Computed values

Formula; Space group; Functional; Result; experimental value
NbAg3O4; C2/c; PBEsol; "volumetric mass density 6.710 g/cm3; mean nearest-neighbour distance 1.971 Å; cell parameter a 9.827 Å; b lattice parameter 5.088 Å; cell length c 10.53 Å; lattice angle β of the conventional cell 115.4 deg"; -
wurtzite-stannite CdLi2GeS4; -; PBEsol; "volumetric mass density 3.248 g/cm3; mean nearest-neighbour distance 2.297 Å; cell parameter a 7.711 Å; b lattice parameter 6.817 Å; cell length c 6.364 Å; Ge–neighbour distance averaged over the 4 closest atoms 2.225 Å"; a = 7.737, b = 6.85, c = 6.369 Å (296 K, diffraction, on the paper's own axes)
GaAl2InO6; Cm; PBE; "volumetric mass density 5.074 g/cm3; mean nearest-neighbour distance 1.891 Å; cell parameter a 12.25 Å; b lattice parameter 3.055 Å; cell length c 6.059 Å; lattice angle β of the conventional cell 105.1 deg"; -
PtPdSe2S2; P-1; PBEsol; "volumetric mass density 6.911 g/cm3; mean nearest-neighbour distance 2.284 Å; cell parameter a 5.546 Å; b lattice parameter 5.651 Å; cell length c 8.033 Å; Pd–neighbour distance averaged over the 4 closest atoms 2.375 Å"; -